| Formula | Symmetry | Theory | Bulk elastic modulus [GPa] | measured |
|---|---|---|---|---|
| MnFePd<sub>2</sub> | Cmmm, orthorhombic | r²SCAN | 154 | - |
| CuInCr<sub>4</sub>S<sub>8</sub> | F-43m, cubic | r²SCAN | 92 | - |
| orthorhombic Bi<sub>2</sub>Se<sub>3</sub> | Pnma, orthorhombic | r2SCAN+D4 | 28 | Bi2Se3 (rhombohedral tetradymite, R-3m): bulk modulus = 53 GPa (300 K, high-pressure powder XRD) |
| Fe2HfSi | Fm-3m | r²SCAN | 230 | - |
| ScNbFe3Ge | P63mc | r²SCAN | 142 | - |
| TiGeO3 | R-3 | r2SCAN+rVV10 | 49 | - |
| V<sub>2</sub>Mn<sub>2</sub>C<sub>3</sub> | R-3m, rhombohedral | r²SCAN | 233 | - |
| HgMoS<sub>2</sub> | R3m, rhombohedral | r2SCAN+rVV10 | 50 | - |
| alpha-NaMnO<sub>2</sub> | - | r2SCAN+U | 105 | - |
| MoRu<sub>3</sub>P<sub>2</sub> | Pmc2<sub>1</sub>, orthorhombic | r²SCAN | 272 | - |
| KBa<sub>2</sub>Nb<sub>2</sub>MoO<sub>9</sub> | Cmcm, orthorhombic | r²SCAN | 175 | - |
| pyrochlore Gd<sub>2</sub>Mn<sub>2</sub>O<sub>7</sub> | - | r2SCAN+U | 200 | - |
| SrFe<sub>8</sub>In<sub>4</sub>V<sub>2</sub>O<sub>24</sub> | P-3m1, trigonal | r2SCAN+U | 159 | - |
| MgBe<sub>2</sub>H<sub>6</sub> | C2/c, monoclinic | r²SCAN | 34 | - |
| Ir<sub>2</sub>TaGa | I4/mmm, tetragonal | PBEsol | 280 | - |
| Cu5FeSc2Ga3AlO13 | P3m1 | r2SCAN+U | 169 | - |
| GaV<sub>2</sub>O<sub>5</sub> | P-1, triclinic | r2SCAN+U | 210 | - |
| KBa<sub>2</sub>Mn<sub>2</sub>As<sub>3</sub> | Cmcm, orthorhombic | r²SCAN | 34 | - |
| Mo<sub>3</sub>Fe<sub>2</sub> | P4/m, tetragonal | r²SCAN | 198 | - |
| MgFeRuSi | F-43m | r²SCAN | 160 | - |
| BaIr<sub>2</sub>Si<sub>2</sub> | I4/mmm, tetragonal | r²SCAN | 84 | - |
| TiNb5C4 | C2/m | r²SCAN | 235 | - |
| ScZrS<sub>2</sub> | P6<sub>3</sub>/mmc, hexagonal | r2SCAN+rVV10 | 129 | - |
| BaCaSi | Pnma, orthorhombic | r²SCAN | 33 | - |